According to PET-OMAD-S+D3(BJ) (machine-learned potential), C16H10ZnN4O2 (No. 2) (P = 1 GPa) has a volume of 9.0 A^3/atom.
According to CHGNet 0.3.0 (machine-learned potential), Ta2Ru4CoNi (No. 123) (-3% strain applied along the [001] axis) (remark: doubtful: it relaxed to a cell whose proportions differ from the given one's by over 8%) has a volume of 14.2 A^3/atom.
According to SevenNet-l3i5 (machine-learned potential), Ba3SrMg4 (No. 123) (+3% strain applied along the [001] axis) has a volume of 40.7 A^3/atom.
According to HSE06+D3, NbOBrI2 (No. 12) (P = 1 GPa) has a volume of 28.4 A^3/atom.
According to GGA-PBEsol, CsCl-type SrSe (Pm-3m) has a volume of 26.5 A^3/atom. In the lab, SrSe (Fm-3m) shows a volume of 30.23 Å³/atom (diffraction).
At the GGA-PBEsol level, Zr3InN (No. 221) shows a volume of 17.9 A^3/atom.
At the GGA-PBEsol level, KSc2NbO6 (No. 146) shows a volume of 12.7 A^3/atom.
According to SevenNet-l3i5 (machine-learned potential), Au6In2Sb (No. 12) has a volume of 20.4 A^3/atom.
According to HSE06+D3(BJ), C10H6As4O4 (No. 69) (biaxially strained by -2.4% in the (001) plane) has a volume of 13.9 A^3/atom.
According to HSE06 hybrid DFT, Zr5Mo2 (No. 139) has a volume of 20.8 A^3/atom.
According to HSE03, Ir7Co (Fm-3m) has a volume of 13.9 A^3/atom.
According to PET-OMAD-S (machine-learned potential), NiAl (P213) has a volume of 12.0 A^3/atom. Experimentally, NiAl (Pm-3m) has a volume of 11.96 Å³/atom (diffraction).